crystal	symmetry	system	method	remark	result	measured
Y2Ir2In	Immm	biaxially strained by -1.5% in the (100) plane	r2SCAN meta-GGA	-	a-axis lattice constant 4.448 Å; cell length b 5.805 Å; c 8.195 Å; crystallographic density D_x 10.63 g/cc; nearest-neighbor distance averaged over all atoms 2.737 Å; shortest center-to-vertex distance in the Ir coordination polyhedron 2.553 Å	-
MgHg2Zn3S6	P3m1	-	r2SCANh	-	calculated smallest valence-to-conduction band gap at the same k-point 1.841 eV	-
In2AlGaSSe3	Cm	-	r2SCAN+D3(BJ)	-	enthalpy of formation -0.75 eV/atom	-
Ni2In-type barium fluoride	-	-	LAK	doubtful: it includes the strain energy of another functional's geometry	enthalpy of formation -4.20 eV/atom	BaF2 (α): formation enthalpy = -1208.8 kJ/mol (single crystal, 298.15 K, solution calorimetry)
Na2AgSn	F-43m	-	PET-OMAD-S (machine-learned potential)	-	enthalpy of formation -0.14 eV/atom	-
NaInO2	I-42d	-	r2SCAN meta-GGA	doubtful: two programs disagree under PBEsol	c 8.310 Å	-
Hf3BN2	Immm	biaxially strained by -1.5% in the (001) plane	r2SCAN meta-GGA	-	electronic density of states near the Fermi level (within about 0.2 eV) 0.213 states/eV per atom; energy difference ΔE with respect to the unstrained lattice 9.557 meV atom⁻¹; ⟨σ_∥⟩ (tension positive) -8.474 GPa	-
TaWGeSi3	P4mm	-	r2SCAN meta-GGA	-	a-axis lattice constant 3.267 Å; c 8.064 Å; crystallographic density D_x 10.07 g/cc; nearest-neighbor distance averaged over all atoms 2.640 Å	-
In3AlAs3Sb	Pmm2	-	PET-OMat-S (machine-learned potential)	-	K_0 48 GPa	-
VF2Cl2	P2/c	-	HISS	-	calculated bandgap 3.28 eV	-
Ta3VPd4	I4mm	-	DFT (PBEsol)	-	K_0 220 GPa	-
Fe2Co3Mn	P4mm	-	r2SCAN meta-GGA	-	electronic density of states near the Fermi level (within about 0.2 eV) 0.639 states/eV per atom; spin polarisation in the vicinity of the Fermi level -54.87 %; max. atomic spin moment m_s 3.587 μ_B	-
ZrV2CuN	P4/mmm	-	r2SCAN meta-GGA	-	average volume per atom 13.4 Å³ per atom	-
ScGe2SbS5	Cm	-	r2SCAN meta-GGA	without LO-TO splitting	maximum zone-center phonon frequency (no LO-TO splitting) 309 cm-1	-
Tl2SnPbTe3	Cm	-	HSE06 hybrid DFT	-	calculated smallest valence-to-conduction band gap at the same k-point 1.101 eV; orientationally averaged effective hole mass (harmonic average) 0.172 m0	-
YScCuAg	F-43m	fixed YScAuAg cell	DFT-LDA	-	electronic density of states near the Fermi level (within about 0.2 eV) 0.692 states/eV per atom; average Fermi velocity 4.368 10⁵ m/s	-
ordered Sc0.75In0.25N	P4/mmm	-	DFT (PBEsol)	-	average volume per atom 11.5 Å³ per atom	-
1T-titanium diselenide	P-3m1	under uniaxial strain of +1.2% in the [11-20] direction	rVV10	-	average volume per atom 22.6 Å³ per atom	unstrained TiSe2 (P-3m1): volume = 21.80 Å³/atom (diffraction)
Sr4PbTeSe4	I4/m	-	HSE06 hybrid DFT	doubtful: it includes the strain energy of another functional's geometry	ΔH_mix relative to Sr4PbSe5 (I4/m) and Sr4PbTe5 (I4/m) 5.906 meV atom⁻¹	-
Pb3Sn3S2Se4	P-3m1	-	DFT (PBEsol)	-	G_H 31.60 GPa; VRH Young's modulus 79.93 GPa; elastic tensor component C11 96.72 GPa; elastic tensor component C12 28.54 GPa; elastic tensor component C13 44.33 GPa; elastic tensor component C33 81.67 GPa	-
AlGaB2Sb3As	Pm	-	r2SCAN+SOC	-	ΔH_mix relative to AlB3Sb3As (Pm) and AlGa3Sb3As (Pm) 28.34 meV atom⁻¹	-
Cs2SbO3F	I4mm	-	DFT (PBEsol)	-	average volume per atom 18.2 Å³ per atom	-
Hg4ZnSe2Te3	R3m	biaxially strained by -3% in the (11-20) plane	r2SCAN meta-GGA	-	energy difference ΔE with respect to the unstrained lattice 12.26 meV atom⁻¹; ⟨σ_∥⟩ (tension positive) -2.079 GPa	-
half-Heusler TiPdGe	-	-	DFT (PBEsol)	-	birefringence (n_e − n_o) 0.000	-
MgCuAgHfTe4	I-4	-	PET-MAD-S 1.6 (machine-learned potential)	-	average volume per atom 31.5 Å³ per atom	-
Co2Al2SiGe	Imma	-	rev-vdW-DF2	-	calculated bandgap 0.00 eV	-
TiPt2S3Se3	Cm	-	PET-OMAD-S+D3(BJ) (machine-learned potential)	-	lowest q = 0 optical phonon frequency ν_opt (minus sign if imaginary) 74.23 cm-1	-
calcium ferrite-type strontium indate	-	biaxially strained by -1.6% in the (001) plane	r2SCAN+D3(BJ)	-	average ε_∞ 4.152; direction-averaged n(0) 2.038	-
Hf3SSe4Te	P3m1	under uniaxial strain of -1% in the [11-20] direction	HSE06+D3(BJ)	-	electronic density of states near the Fermi level (within about 0.2 eV) 0.122 states/eV per atom; energy difference ΔE with respect to the unstrained lattice 0.918 meV atom⁻¹; uniaxial stress (tension positive) -1.247 GPa	-
Ba4Sn2SeS7	P1	-	DFT (PBEsol)	-	G_H 14.82 GPa; VRH Young's modulus 37.62 GPa; polycrystalline Poisson's ratio ν (Hill average) 0.269; longitudinal wave speed c_L in a polycrystal 3.262 km s⁻¹; polycrystalline shear wave velocity 1.834 km s⁻¹; Debye temperature derived from elastic moduli 197.0 K	-
ordered AgTe0.5S1.5	Cc	-	DFT (PBEsol)	-	enthalpy of formation -0.05 eV/atom	-
Ti2AuC	R3m	-	PET-OMAD-S (machine-learned potential)	-	G_H 59.67 GPa; VRH Young's modulus 159.1 GPa; elastic tensor component C11 243.5 GPa; elastic tensor component C12 108.1 GPa; elastic tensor component C13 115.2 GPa; elastic tensor component C33 265.3 GPa	-